Simulation summary

When the (110) surface of Ag2In2HfTiS8 (P2221) (slab: large) is calculated with the study of adsorption in HSE06+D4 (starting from r2SCAN+rVV10's structures), the adsorption energy of CO by HSE06+D4 is -0.69 eV. When the (100) surface of SnRhMg₂SbO₈ (C2) is calculated with r2SCAN meta-GGA, the ionization energy is 5.1 eV. When the (101) surface of WTiNaRb₄O₃F₉ (Pm) is calculated with r2SCAN meta-GGA, the surface energy is 0.2 J/m2. When the (101̄0) surface of Ta₇Cu₃O₁₉ (P6₃/m) is calculated with r2SCAN meta-GGA (remark: may be polar), the surface energy is 1.2 J/m2. When CaBa₂B₆O₁₂ (R3̄) is calculated with DD-RSH-CAM, the calculated band gap by DD-RSH-CAM is 9.21 eV. Experimentally, it has an optical gap of 6.97 eV (single crystal, UV transmission cutoff). When Sn₄La₅ (Pnma) is calculated with r2SCAN meta-GGA, the density is 6.40 g/cm³, the energy above competing phases is -1 meV/atom, the cohesive energy is 4.56 eV/atom and the states at Fermi level is 0.32 per eV per atom. When CuInHfS4 (Imma) is calculated with r2SCAN+rVV10, the density is 5.66 g/cm³, the energy above competing phases is 16 meV/atom and the cohesive energy is 4.80 eV/atom. When Nb₃HfSe₂ (P4mm) is calculated with r2SCAN+rVV10, the volume is 20 Å³/atom. When VUAgO₆ (P2₁/c) is calculated with r2SCAN+rVV10, the bulk modulus is 58 GPa. We ran the RPA on a reaction (on r2SCAN's orbitals, with some energies from r2SCAN) on AgSe (Cmcm) (reaction: release_Se) (remark: from its rivals) and found that its energy to give off solid Se by the RPA is -0.21 eV per Se atom. When the (301) surface of moganite (silicon dioxide) is calculated with r2SCAN meta-GGA, the surface energy is 1.9 J/m2. In the lab, SiO2 (amorphous) shows a mean surface energy of 0.259 J/m² (296 K, heat of solution). When a neutral S vacancy (V_S) in Hf₇Cu₄S₁₆ (R3̄m) (S-rich) is calculated with r2SCAN+rVV10, the formation energy is 3.0 eV. We ran r2SCAN meta-GGA on H at an interstitial site (Hᵢ) in Nowotny–Juza MgLiAs and found that its binding energy of one added H atom is -1.75 eV, its volume that one added H atom takes up is 2.7 Å³ and its change of the cell's net moment with one H atom added is 0.97 μB. We ran r2SCAN+rVV10 on the (001) surface of Zn₃Cs₂Se₄ (Ibam) and found that its surface energy is 0.4 J/m2. When the (311) surface of PdCs₈I₆ (Fm3̄m) is calculated with r2SCAN+rVV10, the surface energy is 0.2 J/m2. We ran r2SCAN meta-GGA on GaTa₅Si₃ (Pnma) and found that its calculated band gap is 0.0 eV.